Calculated properties

- K₂P₂Pd (space group No. 63): TASK calculated VBM–CBM gap 1.33 eV
- AsGaSeSi (space group No. 12): DD-r2SCANH with spin-orbit coupling calculated VBM–CBM gap 1.98 eV
- MnS₂Zn (space group No. 115): HSE06 calculated VBM–CBM gap 3.60 eV
- GaO (space group Pbca): DD-r2SCANH with spin-orbit coupling calculated VBM–CBM gap 4.08 eV
- S₄SbTl (space group No. 54): HSE06 calculated VBM–CBM gap 0.53 eV
- Zn2AuAlTe4 (space group I-42m): HSE06 calculated VBM–CBM gap 1.75 eV
- CaMgO₆Te₂ (space group No. 62): r2SCAN calculated VBM–CBM gap 2.61 eV
- CdGa₃₀P₃₀S (space group No. 146), no spin: r2SCANh calculated VBM–CBM gap 2.32 eV
- Cu₃Mn₃O₈ (space group No. 96): r2SCAN+U calculated VBM–CBM gap 0.48 eV
- As₅HfTa₄ (space group No. 80): r2SCAN+rVV10 calculated VBM–CBM gap 0.00 eV
- NbO₁₀V₃ (space group No. 139): HSE06 calculated VBM–CBM gap 1.67 eV
- As₄NiSe₈Tl₂ (space group No. 2): HSE06 calculated VBM–CBM gap 1.45 eV
- AlAs₄CuSi₂ (space group No. 7): HSE06 calculated VBM–CBM gap 1.43 eV
- B20 ruthenium monosilicide: HSE06 calculated VBM–CBM gap 0.74 eV [measured: band gap 0.31 eV (activated resistivity)]
- Ag2In2TiS4 (space group P42/mcm): r2SCAN+rVV10 calculated VBM–CBM gap 1.42 eV
- BaMn2OTe2 (space group Pmmn): r2SCAN+rVV10 calculated VBM–CBM gap 2.02 eV
- Ga₂GeN₄Zn (space group No. 31): evGW0 calculated VBM–CBM gap 3.64 eV [measured: Ga2GeN4Zn (alloy, P63mc): band gap 3.02 eV]
- Br₆InNb (space group No. 149): G0W0 with spin-orbit coupling calculated VBM–CBM gap 0.72 eV
- HfSSe₂ (space group No. 11), start: HSE06: GW (G₀W₀@HSE06) calculated VBM–CBM gap 1.12 eV
- Cs₃F₆Sb (space group No. 146): HSE06 calculated VBM–CBM gap 5.90 eV
- AgAlSe2 (space group P212121): HSE06 calculated VBM–CBM gap 2.58 eV [measured: AgAlSe2 (chalcopyrite, I-42d): band gap 2.55 eV]
- Ag₂AsBrHg₂I₂ (space group No. 115): HSE06 calculated VBM–CBM gap 1.09 eV
- HfO₄Sn (space group No. 47): DD-RSH-CAM with spin-orbit coupling calculated VBM–CBM gap 5.05 eV
- Ba₂Bi₂Nb₂O₁₂Ti (space group No. 166): HSE06 calculated VBM–CBM gap 3.65 eV
- SbTe₅ (space group No. 164): r2SCAN+rVV10 calculated VBM–CBM gap 0.00 eV
- Mg₂O₈W₃ (space group No. 8): HSE06 calculated VBM–CBM gap 2.15 eV
- ZrSn2O6 (space group Pmn21): HSE06 calculated VBM–CBM gap 3.41 eV
- AlMoO₄ (space group No. 12): r2SCAN calculated VBM–CBM gap 1.17 eV
- CdGaLaO₆Ti (space group No. 7): r2SCANh calculated VBM–CBM gap 4.51 eV
- Cu₂Li₄Te₃ (space group No. 164): r2SCAN+D4 calculated VBM–CBM gap 1.68 eV
- Pb₂SiS₄ (lead thiosilicate) (space group No. 70): DD-r2SCANH with spin-orbit coupling calculated VBM–CBM gap 2.21 eV
- LiAg3Sc4S8 (space group R-3m): HSE06 calculated VBM–CBM gap 2.20 eV